MnCrO<sub>4</sub> [P2<sub>1</sub>/c]; r2SCAN+U; total magnetic moment per atom: 0.83 μB per atom [experimental value: Mn0.5Cr0.5O2 (alloy, orthorhombically distorted rutile, CaCl2 type, Pnnm): saturation moment per atom = 0.107 μB]
Mn<sub>3</sub>NiP<sub>4</sub> [Pm]; DFT (PBE); maximum on-site magnetic moment: 0.49 μB; net magnetization: 0.00 T; modulus of the electron spin polarization P(E<sub>F</sub>): 0.0 %; energy of the lowest non-ferromagnetic order relative to the ferromagnetic state: -88 meV per magnetic atom
chalcopyrite CuInSe2 [I-42d]; r2SCAN meta-GGA; cell volume per atom: 24.6 Å³/atom [experimental value: volume = 24.30 Å³/atom (293 K, diffraction)]
Mo13Fe3Pt16 [Cmmm]; r2SCAN meta-GGA; total magnetic moment per atom: 0.00 μB per atom
YMnAl [P-62m]; r2SCAN meta-GGA; density ρ: 4.40 g cm⁻³; signed distance to the hull of all other phases (positive above): 56 meV/atom; atomization energy per atom: 3.97 eV per atom; DOS at the Fermi level: 0.30 per eV per atom
Cs<sub>2</sub>NiFeO<sub>4</sub> [P222<sub>1</sub>]; r2SCAN+U; enthalpy of formation: -1.47 eV per atom
CaAl<sub>2</sub>S<sub>4</sub> [I-4]; DD-RSH-CAM; calculated band gap: 5.93 eV [experimental value: CaAl2S4 (Fddd): band gap = 4.83 eV (single crystal, 13 K, optical absorption)]
BaLa<sub>2</sub>W<sub>2</sub>O<sub>3</sub>N<sub>4</sub> [I4/mmm]; r2SCAN+rVV10; cell volume per atom: 13.8 Å³/atom
CaBe2N2 [I4/mmm]; r2SCAN meta-GGA; elastic shear modulus: 86 GPa; Young modulus: 217 GPa
CuNi3O4 [I4/mmm]; r2SCAN meta-GGA; density ρ: 6.93 g cm⁻³; signed distance to the hull of all other phases (positive above): 60 meV/atom; atomization energy per atom: 4.66 eV per atom; DOS at the Fermi level: 0.45 per eV per atom
β-Pt<sub>2</sub>Si; DFT (PBE); enthalpy of formation: -0.62 eV per atom [experimental value: Pt2Si (I4/mmm): formation enthalpy = -213 kJ/mol, or -0.737 eV/atom (298 K)]
LiBa<sub>2</sub>Ag<sub>3</sub>S<sub>4</sub> [Cm]; r2SCAN+rVV10; total magnetic moment per atom: 0.00 μB per atom
PdIF [I4mm]; rev-vdW-DF2; enthalpy of formation: -0.65 eV per atom
CoFeVO<sub>4</sub> [Imma]; r2SCAN+U; enthalpy of formation: -1.90 eV per atom
SrBiMnFeO<sub>6</sub> [R3]; r2SCAN+U; maximum on-site magnetic moment: 3.92 μB; net magnetization: 0.80 T
NaCuO<sub>2</sub> [Cmcm]; HSE06 hybrid DFT; calculated min. direct gap: 2.85 eV
K<sub>2</sub>MnVF<sub>6</sub> [R-3]; r2SCAN+rVV10; enthalpy of formation: -3.08 eV per atom
Cs<sub>2</sub>Fe<sub>5</sub>O<sub>9</sub> [P-3m1]; r2SCAN+rVV10; maximum on-site magnetic moment: 3.62 μB; net magnetization: 0.00 T; modulus of the electron spin polarization P(E<sub>F</sub>): 0.0 %; energy of the lowest non-ferromagnetic order relative to the ferromagnetic state: -310 meV per magnetic atom
elpasolite Cs<sub>2</sub>NaTlF<sub>6</sub>; DFT (PBE); density ρ: 5.19 g cm⁻³; signed distance to the hull of all other phases (positive above): -45 meV/atom; atomization energy per atom: 3.60 eV per atom
K2V2Br5F [Pmn21]; r2SCAN meta-GGA; enthalpy of formation: -1.80 eV per atom
CrAsS<sub>4</sub> [P2/m]; DFT (PBE); maximum on-site magnetic moment: 2.02 μB; net magnetization: 0.17 T; modulus of the electron spin polarization P(E<sub>F</sub>): 21 %; energy of the lowest non-ferromagnetic order relative to the ferromagnetic state: 0.2 meV per magnetic atom
Hf5Zr4C [P63/mmc]; r2SCAN meta-GGA; enthalpy of formation: -0.16 eV per atom
MnZnAl [I4mm]; r2SCAN meta-GGA; total magnetic moment per atom: 0.00 μB per atom
wurtzite MnO, transition: Néel; r2SCAN+U linear response; Curie-Weiss temperature from linear response: -839 K [experimental value: MnO (fcc, Fm-3m): Curie-Weiss temperature = -610 K]
KNa<sub>2</sub>BN<sub>2</sub> [I4/mmm]; r2SCAN meta-GGA; density ρ: 2.26 g cm⁻³; signed distance to the hull of all other phases (positive above): -36 meV/atom; atomization energy per atom: 3.78 eV per atom
La5Ni2Al3 [Cmcm]; r2SCAN meta-GGA; total magnetic moment per atom: 0.00 μB per atom
KCuMn<sub>3</sub>S<sub>4</sub> [Ima2], spin-paired calculation; DFT (PBE); enthalpy of formation: -0.57 eV per atom
SrMgZn [Pnma]; DFT (PBE); total magnetic moment per atom: 0.00 μB per atom
Li<sub>4</sub>Cu<sub>2</sub>Se<sub>3</sub> [I-4m2]; r2SCANh; calculated band gap: 2.30 eV
Co<sub>6</sub>S<sub>7</sub> [R3m]; r2SCAN meta-GGA; density ρ: 4.47 g cm⁻³; signed distance to the hull of all other phases (positive above): 172 meV/atom; atomization energy per atom: 4.13 eV per atom; DOS at the Fermi level: 0.43 per eV per atom
Cs<sub>4</sub>CuCl<sub>3</sub>F<sub>2</sub> [I4/mcm]; the learned potential PET-MAD, at its own relaxed structure and not DFT's; volume from machine-learning force field relaxation without DFT refinement: 35.76 Å³/atom; formation energy of the structure optimised solely with a machine-learnt potential: -2.026 eV per atom; ML-predicted energy above hull at the ML-relaxed geometry: 201 meV/atom
AlSbO<sub>4</sub> [I4<sub>1</sub>md]; DFT (PBE); density ρ: 5.55 g cm⁻³; signed distance to the hull of all other phases (positive above): -98 meV/atom; atomization energy per atom: 5.13 eV per atom